Calculated properties

Rh5Ni2 (I4/mmm), neutral Ni-on-Rh antisite (site 3 of 3), 35-atom cell, Rh-rich | PET-OMat-S (machine-learned potential) | formation energy 0.02 eV
InAlTe2 (11-20) surface (R3m), 8.1 Å thick film | DFT (r2SCAN) | electron affinity 4.61 eV
In2NAs (P1), neutral F interstitial, vs. pure elements, 24 atoms/cell | DFT (r2SCAN) | formation energy -2.68 eV
Ru3Al2B2 (100) surface (Cmmm), 6.0 Å thick film | PBEsol+DMFT | calculated band gap 0.00 eV
Nb2AsP (C2), W at the Nb position (site 3 of 5), substituted fraction x = 1/16 | DFT (LDA) (remark: doubtful) | calculated gap between filled and empty levels 0.000 eV
Ca2PtPd3Ga4 (P-4m2) | DFT-PBEsol | density of states within about 0.4 eV of the Fermi level 0.463 states/eV per atom
Ti4Pt4Ge3Si (R3m), neutral Pt-site vacancy (site 3 of 4), periodic cell with 36 atoms | DFT (r2SCAN) | calculated widest gap near the Fermi level 0.606 eV | calculated gap between filled and empty levels 0.606 eV
SrMg2I6 (C2/m), two-dimensional (2D) nanosheet, 2 layers thick | r2SCAN+D3(BJ) | ionization energy 6.79 eV
InGaS3 (P61), Sn substituting for In, 1 in 6 | DD-r2SCANH | calculated widest gap near the Fermi level 1.522 eV | calculated gap between filled and empty levels 1.203 eV | net spin moment of the cell 1 μB | largest spin moment on one atom 0.227 μB; vs experiment: undoped InGaS3 (P61): band gap = 2.73 eV (imaging spectroscopic ellipsometry)
Ta3Nb5Si6 (Amm2) | DFT (r2SCAN) | density of states within about 0.4 eV of the Fermi level 0.507 states/eV per atom | energy of mixing from Nb4Si3 and Ta4Si3 in the I4/mmm structure 1.027 meV/atom
ZrTaSi (I4/mmm) | r2SCAN+SOC | formation energy -0.77 eV per atom
AgMnSe2 (11-20) surface (P-3m1), 3.8 Å thick film | PBEsol+DMFT | largest lasting moment of a d shell in the paramagnet 3.958 μB | largest instantaneous moment of a d shell 4.082 μB